BN (boron nitride) in P-6m2, No. 187
functional: PBE0@PBE
calculated widest gap near the Fermi level: 6.362 eV
calculated gap between filled and empty levels: 6.362 eV
measured: optical gap 6.04 eV (deep-UV cryogenic micro-photoluminescence of the exciton)

InAlO₃ in R32, No. 155
functional: r²SCAN
calculated widest gap near the Fermi level: 2.963 eV
calculated gap between filled and empty levels: 2.963 eV

zinc-blende gallium monoarsenide in F-43m, No. 216, neutral antisite As on the Ga sublattice (As(Ga)), 32-atom cell
functional: HSE06@PBE
calculated widest gap near the Fermi level: 0.469 eV
calculated gap between filled and empty levels: 0.469 eV
measured: undoped GaAs (cubic, F-43m): band gap 1.42 eV (direct)

Li₂CaGeSO₃ in Cm, No. 8, Sb incorporated on the Ge sublattice (Sb(Ge)), 1 in 4
functional: PBEsol
calculated widest gap near the Fermi level: 1.797 eV
calculated gap between filled and empty levels: 0.183 eV

Ga₂Al₄PAs₅ in P3m1, No. 156, Be incorporated on the Al sublattice (Be(Al)) (site 1 of 4), 25% Be
functional: vdW-DF-cx
remark: doubtful
calculated widest gap near the Fermi level: 0.615 eV

HfSSe, Bi incorporated on the Hf sublattice (Bi(Hf)) in a sheet, 25% Bi
functional: PW91
calculated widest gap near the Fermi level: 1.323 eV
calculated gap between filled and empty levels: 0.000 eV

GeBiSbSe4 in R3m, Sn substituting for Bi, 1 in 4
functional: rev-vdW-DF2
calculated widest gap near the Fermi level: 0.284 eV
calculated gap between filled and empty levels: 0.000 eV

SnSi₅C₆ in P3m1, No. 156, neutral missing C atom (v(C)) (site 4 of 6), 48-atom cell
functional: GFN1-xTB (tight binding)
calculated widest gap near the Fermi level: 0.209 eV
calculated gap between filled and empty levels: 0.000 eV

BaB₆ (barium boride) in Pm-3m, No. 221
functional: HSE06
calculated widest gap near the Fermi level: 0.416 eV
calculated gap between filled and empty levels: 0.416 eV

akimotoite (MgSiO3) in R-3, Au substituting for Mg, 1 in 14
functional: r²SCAN
calculated widest gap near the Fermi level: 3.771 eV
calculated gap between filled and empty levels: 0.000 eV
measured: undoped MgSiO3 (enstatite, Pbca): band gap 8.8 eV (300 K, normal-incidence specular reflectance)

SiO₂ (silicon(IV) oxide) in R32, No. 155
functional: HSE06@PBE
calculated widest gap near the Fermi level: 7.381 eV
calculated gap between filled and empty levels: 7.381 eV
measured: SiO2 (α-quartz, P3121): band gap 8.9 eV

Zn2SeTe in Pm, I substituting for Te (site 1 of 3), 1 in 6
functional: revPBE
calculated widest gap near the Fermi level: 1.102 eV
calculated gap between filled and empty levels: 0.000 eV
measured: undoped ZnSe0.5Te0.5 (alloy, F-43m): band gap 2.12 eV

SiGe in P1, neutral Si-on-Ge antisite (site 1 of 5), 30-atom cell
functional: GFN1-xTB (tight binding)
calculated widest gap near the Fermi level: 0.367 eV
calculated gap between filled and empty levels: 0.367 eV
measured: Si0.5Ge0.5 (alloy, amorphous): optical gap 1.43 eV (film, hydrogenated a-Si,Ge:H, about 50 at.% Ge, magnetron sputtered, Tauc plot)

ordered GaSe₀.₅S₀.₅ in P-3m1, No. 164
functional: HSE06@PBE
calculated widest gap near the Fermi level: 1.955 eV
calculated gap between filled and empty levels: 1.955 eV

La₄MgOS₆ in P6₃mc, No. 186
functional: PBE+D3
calculated widest gap near the Fermi level: 2.736 eV
calculated gap between filled and empty levels: 2.736 eV

ordered Ga₀.₅Al₀.₅N in P3m1, No. 156
functional: LAK
calculated widest gap near the Fermi level: 3.651 eV
calculated gap between filled and empty levels: 3.651 eV

GaAl₂N₃ in Cmc2₁, No. 36, neutral missing N atom (v(N)) (site 3 of 3), 48-atom cell
functional: r²SCAN
calculated widest gap near the Fermi level: 2.492 eV
calculated gap between filled and empty levels: 0.892 eV
measured: GaAl2N3 (alloy, P63mc): band gap 4.87 eV (film, optical transmittance and reflectance)

ordered ZnS₀.₆₂₅Se₀.₃₇₅ in P3m1, No. 156
functional: SCAN
calculated widest gap near the Fermi level: 1.940 eV
calculated gap between filled and empty levels: 1.940 eV

Y₂Sc₂AlN₅ in Cm, No. 8, neutral missing N atom (v(N)) (next to 1 Al), 30-atom cell
functional: PBE
calculated widest gap near the Fermi level: 0.331 eV
calculated gap between filled and empty levels: 0.000 eV

Zn₃S₂Se in Cm, No. 8, neutral missing S atom (v(S)) (site 4 of 4), 36-atom cell
functional: PBEsol
calculated widest gap near the Fermi level: 1.406 eV
calculated gap between filled and empty levels: 1.406 eV

LaYAl₂O₆ in R32, No. 155
functional: MS2
calculated widest gap near the Fermi level: 4.919 eV
calculated gap between filled and empty levels: 4.919 eV

InGa7Se7S in P3m1, neutral Se vacancy (site 1 of 7), 48-atom cell
functional: HSE06@PBE
calculated widest gap near the Fermi level: 0.913 eV
calculated gap between filled and empty levels: 0.913 eV

ZnAl₆SiN₈ in Pm, No. 6, neutral missing Al atom (v(Al)) (site 1 of 4), 32-atom cell
functional: r2SCAN0
remark: doubtful
calculated widest gap near the Fermi level: 2.232 eV

As₂O₅ (arsenic anhydride) in Fdd2, No. 43
functional: PBE0@PBE
calculated widest gap near the Fermi level: 4.679 eV
calculated gap between filled and empty levels: 4.679 eV